First-principles data

| Crystal | Symmetry | Functional | Remark | Energy of formation [eV/atom] | measured |
|---|---|---|---|---|---|
| Sn₂TiTe₆ | #164 | optB88-vdW | doubtful: it includes the strain energy of another functional's geometry | -0.27 | - |
| Ga₂Al₂B₃P₇ | #44 | DFT (r2SCAN) | - | -0.37 | - |
| BaAu2SiO3Se | P1 | PBEsol+D3 | doubtful: it includes the strain energy of another functional's geometry | -1.43 | - |
| Ag₃TaSSe₃ | #160 | PET-OMat-S (machine-learned potential) | - | -0.47 | - |
| Ti2W3N5 | P-6m2 | optB88-vdW | doubtful: it includes the strain energy of another functional's geometry | -1.01 | - |
| Ti₂CdN | #63 | DFT (r2SCAN) | - | -1.07 | - |
| Ti2SnS5Se | P3m1 | rVV10 | - | -1.04 | - |
| Sc₂ZrPdCu₂Al₃ | #38 | vdW-DF3-opt2 | - | -0.60 | - |
| Ba2SrCa | Pmmm | DFT (LDA) | - | 0.01 | - |
| TiAg2In4 | P4/mmm | hybrid DFT (HSE06) | - | -0.08 | - |
| Pb₂Hg₄Se₃S₃ | #1 | PET-OMAD-S (machine-learned potential) | - | -0.23 | - |
| LuZr₄ | #87 | r2SCAN+SOC | - | 0.08 | - |
| ZnMoSe4 | P2/c | DFT (PBEsol) | - | -0.22 | - |
| InScAl2Sb4 | I-4 | vdW-DF2 | - | -0.33 | - |
| VRuIr₆ | #123 | DFT (r2SCAN) | - | -0.25 | - |
| NaYF₄ | #123 | PET-MAD-S 1.6 (machine-learned potential) | - | -4.02 | NaYF4 (alloy, P-6): formation enthalpy = -2311 kJ/mol (298 K, oxide melt solution calorimetry) |
| PdZnIn4 | P4/mmm | rSCAN | doubtful: it includes the strain energy of another functional's geometry | -0.25 | - |
| LuCuGa | #194 | DFT (r2SCAN) | - | -0.55 | - |
| MgCd2HgTe4 | Pm | PBEsol+SOC | doubtful: it includes the strain energy of another functional's geometry | -0.42 | - |
| ScSb₃Se₄TeS | #6 | HSE06+D3(BJ) | - | -0.64 | - |
| VMo₂B₂ | #127 | r2SCAN-L | - | -0.56 | - |
| TaW₃Ni₂ | #42 | BEEF-vdW | - | 0.03 | - |
| Mg₂ZnCdTe₄ | #82 | MACE-MPA-0 (machine-learned potential) | - | -0.69 | - |
| ordered Cs₁.₅K₀.₅S | #115 | DFT (r2SCAN) | - | -1.23 | - |
| Be₄S₃O | #215 | r2SCAN+rVV10 | - | -1.53 | - |
| Lu₄S | #166 | MS1 | - | -0.71 | - |
| Fr₂SnCl₄ | #139 | DFT (PBEsol) | - | -1.59 | - |
| TiNbCo₁₀ | #12 | DFT (r2SCAN) | doubtful | -0.06 | - |
| RbVOBr₂Cl₂ | #5 | WC | doubtful: it includes the strain energy of another functional's geometry | -1.54 | - |
| Sr₂NCl | #166 | RPA@r2SCAN | - | -1.65 | - |
| Tl2MgSiS4 | I-42m | hybrid DFT (HSE06) | - | -0.85 | - |
| Hg₃SSe₂ | #15 | hybrid DFT (HSE06) | - | -0.25 | - |